DFT results

## Pd2GeSi [Pmn21], +0.75% uniaxial strain along [001]
PBE results
V/N: 15.8 Å³/atom

## Zn2SbBr [R-3m]
PET-OMat-S (machine-learned potential) results
V/N: 24.2 Å³/atom

## rock-salt YbS [Fm-3m]
r2SCAN results
V/N: 21.5 Å³/atom
observed: volume = 22.87 Å³/atom (diffraction)

## Mo [P63/mmc]
revPBE results
V/N: 16.3 Å³/atom
observed: Mo (Im-3m): volume = 15.58 Å³/atom (diffraction)

## SnSiO4 [Imm2], at 7.5 GPa
rigid-ion Morse (force field) results
V/N: 18.1 Å³/atom

## MoW2O9 [P-3m1], -1.2% biaxial strain in the (11-20) plane
PET-OMat-S (machine-learned potential) results
V/N: 14.0 Å³/atom

## AlGa2PAs2 [P3m1], +0.5% biaxial strain in the (0001) plane
PBE results
V/N: 22.9 Å³/atom

## VCa2N3 [C2/c], +0.75% biaxial strain in the (001) plane
PET-OMAD-S (machine-learned potential) results
V/N: 13.8 Å³/atom
observed: unstrained VCa2N3 (C2/c): volume = 14.09 Å³/atom (293 K, diffraction)

## GdNaCl4 [P-1]
PBE+U results
V/N: 27.0 Å³/atom

## Hf3SrBa2O9 [Cmmm]
SevenNet-0 (machine-learned potential) results
V/N: 14.6 Å³/atom

## defect chalcopyrite In2HgSe4, -1.5% biaxial strain in the (001) plane
PET-MAD-S 1.6 (machine-learned potential) results
V/N: 29.0 Å³/atom
observed: unstrained In2HgSe4 (I-4): volume = 28.00 Å³/atom (diffraction)

## orthorhombic perovskite ZrPbO3 [Pbam]
PBEsol results
V/N: 14.1 Å³/atom
observed: volume = 14.25 Å³/atom (300 K, diffraction)